Computed values

At the HSE06 level, Ir2Ga3 (No. 164) shows a volume of 16 Å³/atom.
According to PET-OMAD-S (machine-learned potential), MgZn3S2Se2 (No. 5) has a volume of 22 Å³/atom.
At the BEEF-vdW level, YScP (I4/mmm) shows a volume of 21 Å³/atom.
At the r2SCAN level, VMoSi3Ge (Cm) shows a volume of 13 Å³/atom.
According to LDA, MgScPtZn (No. 216) has a volume of 16 Å³/atom.
According to PBEsol, Ga3AlP2Sb2 (Cmm2) (+3% uniaxial strain along [001]) has a volume of 24 Å³/atom.
At the LAK level, BaY2O2 (No. 139) shows a volume of 30 Å³/atom.
According to LDA, RbBrCl2 (No. 166) has a volume of 27 Å³/atom.
According to r2SCAN+D3(BJ), Al2S3 (P3m1) has a volume of 19 Å³/atom.
According to MS-B86bl, Ga3AlPAs3 (No. 38) (under biaxial strain of -0.75% in the (001) plane) has a volume of 22 Å³/atom.
According to r2SCAN, wolframite-type magnesium tungsten oxide (No. 13) has a volume of 11 Å³/atom. When it is measured, the volume is 10.98 Å³/atom (diffraction).
At the HSE06 level, RbKSb2S4 (No. 5) (under biaxial strain of +1.6% in the (001) plane) shows a volume of 33 Å³/atom.
According to PBEsol, SnPbSi2O8 (No. 12) has a volume of 10 Å³/atom.
At the HSE06 level, lanthanum copper oxytelluride (LaCuOTe) (No. 129) shows a volume of 21 Å³/atom.
At the HSE06+D3(BJ) level, TaPtSe3Te (No. 8) shows a volume of 22 Å³/atom.
According to r2SCAN+SOC, Ca4As2BrI (No. 166) has a volume of 30 Å³/atom.